First-principles data

hcp cobalt metal, biaxially strained by -3% in the (0001) plane; DFT (PBE); magnetization M: 1.57 μ_B/atom [observed: unstrained Co (P63/mmc): saturation moment per atom = 1.715 μB (single crystal, Magnetic balance from -183 degC up)]
ordered GaP0.5Sb0.5 (space group P-4m2, No. 115), biaxially strained by +1% in the (001) plane; DFT (PBEsol) (remark: doubtful: the gap is so narrow that the bands may be crossed or inverted); calculated bandgap: 0.08 eV
CaAg3 (space group I4/mmm, No. 139); DFT-LDA; electronic density of states near the Fermi level (within about 0.2 eV): 0.419 states/eV per atom; average Fermi velocity: 7.766 10⁵ m/s
IrAl2 (space group I4/mmm, No. 139); r2SCAN meta-GGA; volume: 14.1 Å3/atom
cuprous bromide-V, pressure: 2 GPa; DFT (PBEsol) (remark: without LO-TO splitting); highest-frequency Γ mode without LO–TO splitting: 210 1/cm [observed: CuBr (F-43m) at ambient pressure: highest zone-centre phonon = 138 cm⁻¹ (single crystal, 80 K, Raman)]
3C-carborundum (space group F-43m, No. 216); DFT (PBEsol); unit-cell parameter a: 4.367 angstrom; mass per unit volume: 3.199 g/cm^3; ⟨dNN⟩: 1.891 angstrom [observed: a = 4.37 Å (zincblende), density = 3.21 g/cm³ (β, cubic, theoretical)]
zinc-blende indium(III) antimonide, biaxially strained by +3% in the (001) plane; r2SCAN meta-GGA (remark: without LO-TO splitting); highest-frequency Γ mode without LO–TO splitting: 168 1/cm [observed: unstrained InSb (F-43m): highest zone-centre phonon = 179.5 cm⁻¹ (300 K, THz-TDS and far-FTIR reflectivity)]
hafnium mononitride (space group P63/mmc, No. 194), under uniaxial strain of +0.8% in the [0001] direction; DFT (PBEsol); calculated bandgap: 0.00 eV [observed: unstrained HfN (Fm-3m): band gap = 0 eV (a metal, no gap)]
NaVOF3 (space group C2/m, No. 12); r2SCAN meta-GGA; magnetization M: 0.17 μ_B/atom
Cd4HgSe2Te3 (space group Imm2, No. 44); PET-OMAD-S (machine-learned potential); formation energy: -0.39 eV per atom
ordered W0.75Mo0.25Si2 (space group P2/m, No. 10), (010)-plane biaxial strain: +3%, cell clamped out of plane; DFT (PBEsol); electronic density of states near the Fermi level (within about 0.4 eV): 0.164 states/eV per atom; ΔE vs. the undeformed cell: 41.67 meV atom⁻¹; half-trace of the in-plane stress tensor (compression negative): 15.38 GPa
trigonal elemental selenium (space group P3121, No. 152), (0001)-plane biaxial strain: +3%, cell clamped out of plane; rVV10; lowest ω_opt(Γ) (< 0 if imaginary): 102.0 1/cm
Li2TaNbO6 (space group C2, No. 5), (100)-plane biaxial strain: +2%, cell clamped out of plane; DFT-LDA; calculated bandgap: 3.67 eV
Zr3Ge3N8 (space group R3); DFT (PBE); mass per unit volume: 5.199 g/cm^3; ⟨dNN⟩: 1.913 angstrom; unit-cell parameter a: 10.07 angstrom; lattice constant c: 6.583 angstrom; avg. NN distance at the Zr site (4 neighbors): 2.060 angstrom
niobium monophosphide (space group I41md, No. 109); PET-OMat-S (machine-learned potential); formation energy: -0.98 eV per atom
BiIn3Se2Te4 (space group Imm2, No. 44); PET-OMAD-S (machine-learned potential); formation energy: -0.19 eV per atom
Ni2FeSi (space group Fm-3m, No. 225), at the lattice parameters of Ru2FeSi; r2SCAN meta-GGA; magnetization M: 0.91 μ_B/atom
AlB7P8 (space group Pmm2, No. 25), pressure: 2 GPa; HSE06@PBE; calculated bandgap: 0.87 eV
AgSeVO5 (space group Pbcm, No. 57), biaxially strained by -0.75% in the (100) plane; DFT (PBEsol); unit-cell parameter a: 4.008 angstrom; b-axis lattice constant: 20.21 angstrom; lattice constant c: 5.216 angstrom; mass per unit volume: 4.996 g/cm^3; ⟨dNN⟩: 1.776 angstrom; shortest V–X distance (X in the first shell): 1.618 angstrom
CuNbO2S (space group Cc, No. 9); DFT (PBE); volume: 14.1 Å3/atom
Ge2N2O (space group Cmc21, No. 36), biaxially strained by +2.4% in the (100) plane; DFT (PBE); unit-cell parameter a: 9.360 angstrom; b-axis lattice constant: 5.990 angstrom; lattice constant c: 5.318 angstrom; mass per unit volume: 4.217 g/cm^3; ⟨dNN⟩: 1.823 angstrom; shortest O–X distance (X in the first shell): 1.793 angstrom [observed: Ge2N2O (Cmc21): a = 9.312, b = 5.755, c = 5.105 Å (diffraction, on the paper's own axes)]
B6N5P (space group Cm, No. 8), biaxially strained by -2.4% in the (001) plane; DFT (PBE); ΔE vs. the undeformed cell: 19.64 meV atom⁻¹; half-trace of the in-plane stress tensor (compression negative): -19.47 GPa
ReMoO6 (space group P4/mmm, No. 123), (001)-plane biaxial strain: +2%, cell clamped out of plane; DFT (PBEsol); electronic density of states near the Fermi level (within about 0.2 eV): 0.159 states/eV per atom
LaNbO4 (space group P-4m2); DFT (PBE); calculated minimum direct band gap: 2.079 eV [observed: LaNbO4 (C2/c): optical gap = 4.35 eV (from a fit that allows for excitons, at an unstated temperature, by diffuse reflectance, on a powder)]
InGaAl2O6 (space group Cm, No. 8); RPBE; calculated minimum direct band gap: 2.344 eV
CoAuAl (space group Pm), at 2.5 GPa; DFT (PBE); magnetization M: 0.28 μ_B/atom
Cu2HgSiTe4 (space group Aem2, No. 39); DFT (PBEsol); energy difference ΔE with respect to the I-42m ordered configuration: 22.15 meV atom⁻¹
α-gallia, under uniaxial strain of -2% in the [0001] direction; DFT-LDA; conduction-band effective mass: 0.23 m_e [observed: Ga2O3 (alpha (corundum, rhombohedral), R-3c): electron mass = 0.316 m_e (film, along c, infrared ellipsometry)]
Pt3PdSi2 (space group Amm2), +1% biaxial strain in the (010) plane; DFT (PBEsol); volume: 14.4 Å3/atom
SrZn2Sb2 (space group P-3m1), at 1 GPa; DFT (PBEsol) (remark: doubtful); electronic density of states near the Fermi level (within about 0.2 eV): 0.044 states/eV per atom
SnPtS4 (space group P-3m1, No. 164); GW (G0W0 from PBEsol); calculated bandgap: 1.14 eV
sodium ferrite (space group P41212, No. 92), P212121 before optimization; optB86b-vdW (remark: not the ground state); magnetization M: 1.24 μ_B/atom [observed: NaFeO2 (R-3m): saturation moment per atom = 1.25 μB (in a saturating field, pulsed-field magnetization to 25 T)]